First-principles data

Crystal, Space group, System, Theory, Remark, Result, observed
Zn₃Cd, "Pm3̄m, no. 221", -, DFT (PBEsol), -, mean atomic volume 16 Å³/atom, -
RbCuS, "P6₃/mmc, no. 194", -, HSE03, -, lowest optical-branch frequency at the BZ center (negative for an imaginary mode) 58.86 cm⁻¹, -
Mg₂In₃AlO₈, "R3̄m, no. 166", -, DFT (PBEsol), -, elastic stiffness constant C13 92.17 GPa; elastic stiffness constant C33 264.8 GPa; elastic stiffness constant C44 62.61 GPa; isotropic Poisson ratio (VRH) 0.306; longitudinal sound velocity v_l (polycrystalline) 6.613 km s⁻¹; transverse acoustic velocity v_T in polycrystalline form 3.499 km s⁻¹, -
ZrGeS₃Te, "P3m1, no. 156", -, rVV10, -, lowest optical-branch frequency at the BZ center (negative for an imaginary mode) 24.81 cm⁻¹, -
Ba3Sr3O2S4, Cm, -, HSE06 hybrid DFT, -, E_f -2.3 eV/atom, -
Ti2Ru4RhAl3, P4mm, -, DFT (PBEsol), -, mean atomic volume 14 Å³/atom, -
Hf₂Co₃Al, "R3̄m, no. 166", -, AM05, -, DOS near E_F (about ±0.2 eV) 0.783 states/eV per atom, -
Ba2SrCa3As6, R32, -, PET-MAD-S 1.6+D3(BJ) (machine-learned potential), -, bulk modulus B_0 43 GPa, -
Cd6MgS7, R3m, -, TASK, -, effective mass of electrons 0.24 m_e, -
TaWS₃Te, "P3m1, no. 156", -, HSE06+D3(BJ), -, lowest optical-branch frequency at the BZ center (negative for an imaginary mode) 30.66 cm⁻¹, -
Sr3Fe2O5, Immm, at 2 GPa, r2SCAN meta-GGA, -, unit-cell edge length a 3.512 Å; length of lattice vector b 3.899 Å; lattice constant c 20.49 Å; crystallographic density D_x 5.379 g/cm3; average distance from each atom to its closest neighbor 2.131 Å; minimum distance from Fe to its nearest neighbors 1.950 Å, "Sr3Fe2O5 (Immm): a = 3.517, b = 3.954, c = 20.917 Å (synchrotron powder X-ray diffraction, on the paper's own axes)"
Ta₂MoIr, "P4/mmm, no. 123", -, HSE06 hybrid DFT, "doubtful: differences from other cells or methods may come from unequal k-meshes, smearings or other settings; without LO-TO splitting", highest-frequency Γ mode without LO–TO splitting 249 cm⁻¹, -
MnCo, Pm-3m, -, v2-sregTM, -, magnetic moment 2.0 μB per atom, -
HfZrMoRh, P4mm, -, SCAN, doubtful: it includes the strain energy of another functional's geometry, E_f -0.6 eV/atom, -
Ir₂CuAl₄, "R3̄m, no. 166", -, HSE06 hybrid DFT, -, E_f -0.8 eV/atom, -
In3Ir2Ag, P4/mmm, on the lattice of Cd3Ir2Ag, r2SCAN meta-GGA, -, DOS near E_F (about ±0.2 eV) 0.512 states/eV per atom, -
Ba₂Sr₂Ca₄Si₃Ge, "I4mm, no. 107", -, PET-OMAD-S (machine-learned potential), -, G_H 17.25 GPa; Hill-averaged Young's modulus 43.58 GPa; elastic stiffness constant C11 53.56 GPa; elastic stiffness constant C12 10.28 GPa; elastic stiffness constant C13 23.46 GPa; elastic stiffness constant C33 58.14 GPa, -
SrRuO3, Imma, -, r2SCAN meta-GGA, -, lowest optical-branch frequency at the BZ center (negative for an imaginary mode) 61.55 cm⁻¹, -
Sr₃CaF₈, "I4/mmm, no. 139", -, HSE12s, -, calculated direct band gap 9.638 eV, -
IrCd₂, "Fm3̄m, no. 225", -, DFT (PBEsol), -, bulk modulus B_0 109 GPa, -
Er₂BiTe, "R3̄m, no. 166", under 1.5 GPa pressure, MS-PBEl, -, DOS near E_F (about ±0.2 eV) 3.050 states/eV per atom; average band velocity magnitude at E_F 0.586 10⁵ m/s; spin polarization near the Fermi level -94.91 %; maximum atom-resolved spin moment 2.561 μB, -
Ga₈AsN₇, "P3m1, no. 156", -, HSE06 hybrid DFT, -, calculated band gap 1.6 eV, -
HfZr4Se10, P-3m1, +2% uniaxial strain along [11-20], HSE06 hybrid DFT, -, calculated band gap 1.0 eV, -
ZrNbMo2N4, Pmm2, -, SCAN, -, DOS near E_F (about ±0.2 eV) 0.262 states/eV per atom, -
CuAgHgGeS₄, "I4̄, no. 82", -, PBEsol+D3(BJ), doubtful: the gap is so narrow that the bands may be crossed or inverted, calculated band gap 0.1 eV, -
NaK₂Br₃, "I4/mmm, no. 139", with the lattice vectors of NaK₂Cl₃, DD-r2SCANH, -, calculated direct band gap 7.688 eV, -
AgAlS2, P3m1, "+1.5% biaxial strain in the (11-20) plane, other dimensions held", HLE16, -, average electronic part of the relative permittivity 5.553; isotropically averaged refractive index n(λ → ∞) 2.356, "unstrained AgAlS2 (chalcopyrite, I-42d): refractive index 2.3"
ScIrRhAl, I-4m2, -, MACE-MPA-0 (machine-learned potential), -, mean atomic volume 15 Å³/atom, -
ZrNiSi4, R-3m, -, PET-OMat-S (machine-learned potential), -, E_f -0.4 eV/atom, -
Sc2SiSe, R-3m, -, r2SCAN-L, -, DOS near E_F (about ±0.2 eV) 0.192 states/eV per atom; average band velocity magnitude at E_F 5.133 10⁵ m/s, -
In2Ga3N5, R3m, -, HSE06 hybrid DFT, -, effective mass of electrons 0.13 m_e, -
InGa3As2Sb2, R3m, -, r2SCAN meta-GGA, -, unit-cell edge length a 4.248 Å; lattice constant c 41.89 Å; crystallographic density D_x 5.459 g/cm3; average distance from each atom to its closest neighbor 2.551 Å, -